First-principles data

## Cs2NaCoC6N6 (Fm-3m, #225), (001) biaxial strain, ε = +1.2%
HSE06 results
calculated smallest direct gap: 6.821 eV
energy relative to the unstrained cell: 1.075 meV/atom
mean in-plane stress, positive in tension: 0.607 GPa

## Ca2NiPtO6 (P-3m1, #164)
DD-PBE0 results
calculated smallest direct gap: 2.709 eV

## R-Nb2O5, (100) biaxial strain, ε = -1.5%
HSE06 results
calculated smallest direct gap: 4.422 eV
hole mass (harmonic mean over directions): 1.841 m_e
measured: unstrained Nb2O5 (orthorhombic, Pbam): band gap 3.5 eV

## In3Ga4P6As (Cm, #8), (100) biaxial strain, ε = -0.75%
HSE06 results
calculated smallest direct gap: 1.838 eV

## Zr2N2Te (Immm, #71), (001) biaxial strain, ε_∥ = +3%, ε_⊥ = 0
r2SCAN results
calculated smallest direct gap: 0.691 eV

## In5SbAlP7 (R3m, #160)
HSE06 results
calculated smallest direct gap: 0.929 eV

## C6N6Se3 (P21/m, #11)
HSE06+D3(BJ) results
calculated smallest direct gap: 1.152 eV

## monoclinic ZrO2
WC results
calculated smallest direct gap: 3.700 eV
measured: smallest direct gap 5.3 eV (monoclinic, electron energy loss spectroscopy)

## Ga3Al5As8 (Cm, #8), +2.25% [001] uniaxial strain
HSE06@PBE results
calculated smallest direct gap: 1.642 eV

## BiNbO4 (P2/c, #13)
LDA results
calculated smallest direct gap: 2.163 eV
measured: BiNbO4 (P-1): optical gap 3.36 eV (at an unstated temperature, by diffuse reflectance, on a polycrystal)

## Zn3STe2 (C222, #21), (001) biaxial strain, ε_∥ = -2.25%, ε_⊥ = 0
HSE06 results
calculated smallest direct gap: 1.360 eV
energy relative to the unstrained cell: 11.10 meV/atom
mean in-plane stress, positive in tension: -3.366 GPa

## SrB2PbS6 (R-3)
HSE06 results
calculated smallest direct gap: 1.147 eV

## ScInO3 (P2/m), on the lattice of GaInO3
PBEsol results
calculated smallest direct gap: 1.353 eV

## CaPbSn2O6 (Pmm2, #25), P = 6 GPa
LDA results
calculated smallest direct gap: 2.444 eV

## Mg2CdZnS4 (Cm, #8), P = 3 GPa
ωB97X results
calculated smallest direct gap: 8.081 eV

## Na5PO4Te (P4/nmm, #129), at the lattice parameters of Ag5PO4Te
AM05 results
calculated smallest direct gap: 3.600 eV

## ScIn3N4 (Pm-3m, #221)
LDA results
calculated smallest direct gap: 1.014 eV

## chalcopyrite-type ZnSiP2, (110) biaxial strain, ε = -1.6%
revPBE0 results
calculated smallest direct gap: 2.517 eV
measured: unstrained ZnSiP2 (chalcopyrite, I-42d): smallest direct gap 2.98 eV (A transition, pseudodirect material)

## CaAg2GeS3Se (P21), on the lattice of SrAg2GeS3Se
B1WC results
calculated smallest direct gap: 1.429 eV

## C6H18I2N2Pd (C2/m, #12)
HSE06 results
calculated smallest direct gap: 2.867 eV

## Cd3BaO4 (Cmmm)
HSE06 results
remark: doubtful
calculated smallest direct gap: 1.266 eV

## WO3 (P-421m, #113), (110) biaxial strain, ε = +1%
HSE06 results
calculated smallest direct gap: 2.413 eV
energy relative to the unstrained cell: 1.820 meV/atom
mean in-plane stress, positive in tension: 2.388 GPa
measured: unstrained WO3 (P21/c): smallest direct gap 3.5 eV (direct optical gap, photoelectrochemical)

## Cd2Ge3O8 (C2/m)
DD-RSH-CAM results
calculated smallest direct gap: 5.031 eV

## Li2SrO2 (P-3m1, #164)
HSE06 results
calculated smallest direct gap: 6.010 eV

## Sc2Se3 (Fddd, #70), uniaxially strained by +3% along [001], zero transverse strain
HSE06 results
calculated smallest direct gap: 1.526 eV
measured: unstrained Sc2Se3 (Fddd): band gap 2.13 eV

## zinc-blende CdS (F-43m), +1.5% shear strain between [110] and [001]
DD-RSH-CAM results
calculated smallest direct gap: 2.568 eV
measured: unstrained CdS (sphalerite, F-43m): band gap 2.42 eV (298 K)

## Ba3As2S8 (P-3m1, #164)
PBEsol results
calculated smallest direct gap: 0.888 eV

## scheelite-type CaMoO4
HSE06 results
calculated smallest direct gap: 5.049 eV
hole mass (harmonic mean over directions): 2.125 m_e
measured: band gap 3.79 eV (tetragonal scheelite, powder, UV-vis diffuse reflectance)

## BeZnTe2 (P-4m2), +1.5% biaxial strain in the (001) plane, other dimensions held
HSE06@PBE results
calculated smallest direct gap: 2.784 eV

## wurtzite InAs, (10-10) biaxial strain, ε = -0.8%
SCAN+rVV10 results
remark: doubtful: the gap is so narrow that the bands may be crossed or inverted
calculated smallest direct gap: 0.015 eV
measured: InAs (wurtzite, P63mc): band gap 0.44 eV (nanostructure, 300 K, polarized photocurrent spectroscopy)

## SrAg2S2 (I4/mmm, #139)
WC results
calculated smallest direct gap: 0.784 eV

## Ga2AlN2P (Imm2, #44), (010) biaxial strain, ε = +1%
B1WC results
calculated smallest direct gap: 1.273 eV
median energy of the optical transitions: 6.923 eV